Calculated properties

[HSE06] CaGeN₂ (space group Pca2₁, orthorhombic): volume = 13.5 Å^3/atom
[HSE06] InO₅ScSi (space group Pnma, orthorhombic): volume = 10.6 Å^3/atom
[r2SCAN] Ga₃Hf₂Sc₃ (space group P6₃/mcm, hexagonal), no spin: volume = 20.5 Å^3/atom
[HSE06] Hf₂O₆Sn (space group Pbcn, orthorhombic): volume = 12.1 Å^3/atom
[r2SCAN] Dy₃Ga₃Ru (space group C2/m, monoclinic): volume = 21.7 Å^3/atom
[r2SCAN] Ta₂Te₃ (space group R3̄m, rhombohedral): volume = 26.0 Å^3/atom; vs experiment: Ta2Te3 (C2/m): volume 25.83 Å³/atom (diffraction)
[r²SCAN+rVV10] La₅SeSn₃ (space group P6₃/mcm, hexagonal): volume = 31.7 Å^3/atom
[r²SCAN+rVV10] Tc3Sb3As4 (space group Im-3m): volume = 18.6 Å^3/atom
[r2SCAN] CsHf₃N₅Sc (space group R3m, rhombohedral): volume = 13.7 Å^3/atom
[r²SCAN+rVV10] Ba3Ag4Bi4 (space group Immm): volume = 29.7 Å^3/atom
[r2SCAN] LiMoO₆V (space group P1̄, triclinic): volume = 11.6 Å^3/atom
[r²SCAN+rVV10] barium monoaluminate (space group P6₃22, hexagonal): volume = 14.7 Å^3/atom; vs experiment: volume 14.88 Å³/atom (diffraction)
[r²SCAN+rVV10] Mg₃PoSi (space group R3̄m, rhombohedral): volume = 26.5 Å^3/atom
[PBEsol] Cu₄O₅ (space group P4̄m2, tetragonal): volume = 10.9 Å^3/atom
[r2SCAN] CScTa (space group Imma, orthorhombic): volume = 15.4 Å^3/atom
[r²SCAN+U] Ba₃O₉ScTi₂ (space group Cmcm, orthorhombic): volume = 14.0 Å^3/atom
[r2SCAN] Ga₁₀GeNiTi₄ (space group I4/mmm, tetragonal): volume = 14.9 Å^3/atom
[r2SCAN] Mg₃O₄Ru (space group I4̄3m, cubic): volume = 9.5 Å^3/atom
[r2SCAN] CuLa₁₁Nb₄O₂₈ (space group P1, triclinic): volume = 14.7 Å^3/atom
[r²SCAN+U] GdNiO₂ (space group C2/m, monoclinic): volume = 16.1 Å^3/atom
[r2SCAN] ordered Hf₀.₅Zr₀.₅O₂ (space group P4̄m2, tetragonal): volume = 11.2 Å^3/atom
[r²SCAN+rVV10] Y2Bi4O8Te (space group Cmmm): volume = 18.5 Å^3/atom
[r²SCAN+rVV10] Cl₆Nb₂Zr (space group P1̄, triclinic): volume = 22.2 Å^3/atom
[r2SCAN] MgZnPN3 (space group Cc): volume = 10.6 Å^3/atom
[r2SCAN] GeNa₂O₅Ti (space group P4/nmm, tetragonal): volume = 12.6 Å^3/atom; vs experiment: volume 12.71 Å³/atom (diffraction)
[r2SCAN] Nd2PdO4 (space group I4/mmm): volume = 14.2 Å^3/atom
[r2SCAN] La₆O₁₀ (space group C2/m, monoclinic): volume = 16.2 Å^3/atom
[HSE06] CaGaN₃Sn (space group Cc, monoclinic): volume = 14.5 Å^3/atom
[r²SCAN+rVV10] In2S3 (space group I41/amd): volume = 23.7 Å^3/atom; vs experiment: volume 23.49 Å³/atom (293 K, diffraction)
[r²SCAN+U] Cs2K5Mo3O13 (space group P2/c): volume = 20.8 Å^3/atom
[r²SCAN+rVV10] Ba₅Sb₄Te₃ (space group P3̄m1, trigonal): volume = 39.8 Å^3/atom
[r²SCAN+rVV10] KLuO2 (space group R-3m): volume = 15.1 Å^3/atom